Computed values

When HfPd4Au (space group F-43m) is calculated with HSE06, the volume per atom is 16 Å³ per atom.
When CaAlGaPo4 (space group I222) is calculated with r2SCAN, the volume per atom is 34 Å³ per atom.
When ZrWNb2 (space group Fm-3m) is calculated with HSE06, the average DOS within approximately ±0.2 eV of the Fermi level is 1.151 states/eV per atom and the ⟨v_F⟩ is 5.516 10⁵ m/s.
We ran r2SCAN-L on MnIrCoGe (space group F-43m) (at 12 GPa) and found that its theoretical band gap is 0.0 eV.
When In6N2PAs3 (space group P3m1) is calculated with PBEsol, the compression modulus is 69 GPa.
We ran SevenNet-0 (machine-learned potential) on Lu5In (space group P4/mmm) and found that its Voigt–Reuss–Hill shear modulus is 6.97 GPa, its isotropic Young's modulus in the Voigt–Reuss–Hill (VRH) scheme is 20.07 GPa, its C11 is 66.39 GPa, its C12 is 58.13 GPa, its C13 is 49.84 GPa and its C33 is 55.37 GPa.
When ScTiN (space group P3m1) is calculated with r2SCAN-L, the average DOS within approximately ±0.2 eV of the Fermi level is 0.792 states/eV per atom and the ⟨v_F⟩ is 2.299 10⁵ m/s.
We ran PBEsol on GaAl5N5P (space group P3m1) and found that its volume per atom is 12 Å³ per atom.
We ran PBEsol on Mg3BeS4 (space group R-3m) and found that its compression modulus is 85 GPa.
We ran PBEsol on D022 TaNi3 (space group I4/mmm) and found that its E_form is -0.4 eV/atom.
When LiBGeO4 (space group I-4) is calculated with HSE06, the crystallographic density D_x is 3.655 g/cm3, the ⟨d_NN⟩ is 1.586 Å, the a is 4.499 Å, the unit-cell edge length c is 6.931 Å and the ⟨d⟩ from the Ge site to its 4 NNs is 1.752 Å. In experiments on it, a = 4.508 Å (powder XRD).
We ran PET-MAD-S 1.6 (machine-learned potential) on Cs3ZnF6 (space group P-1) (remark: doubtful) and found that its lowest Γ-point phonon frequency excluding acoustic modes (imaginary reported as negative) is 30.85 cm-1.
When PdAu3 (space group Fmmm) is calculated with PBEsol, the volume per atom is 16 Å³ per atom.
When H4SnAs2F2 (space group C2/m) is calculated with LDA, the E_form is -0.7 eV/atom.
We ran PBEsol on LaPd2Al (space group P6_3/mmc) (remark: without LO-TO splitting) and found that its highest Γ-point phonon frequency is 287 cm-1.
We ran Tersoff (force field) on SiC (space group I212121) (+0.5% biaxial strain in the (001) plane) (remark: doubtful: it relaxed to a cell whose proportions differ from the given one's by over 8%) and found that its volume per atom is 11 Å³ per atom. Experiment gives unstrained SiC (R3m) a volume of 10.35 Å³/atom (diffraction).